VMoNi₈ (P4/m, No. 83) | DFT-HSE06 | volume per atom 11.0 Å^3/atom
half-Heusler TmNiSb | HISS | computed band gap E_g 0.00 eV; vs measured: band gap 0.26 eV (polycrystal, 97% dense, Arrhenius fit of the intrinsic resistivity above 750 K)
Ti₆C₅O (C2/m, No. 12) | DFT-PBEsol | near-Fermi-level density of states (DOS, window half-width ≈ 0.4 eV) 0.272 states/eV per atom
BaMg₂Sb₂ (I4/mmm, No. 139), Al substituting for Mg (AlMg), 1 in 18 | DFT-r2SCAN | unit-cell edge length a 4.567 Å | unit-cell edge length c 14.77 Å | mean distance between the dopant and its 8 nearest neighbours 3.003 Å | change in average atomic volume -0.645 %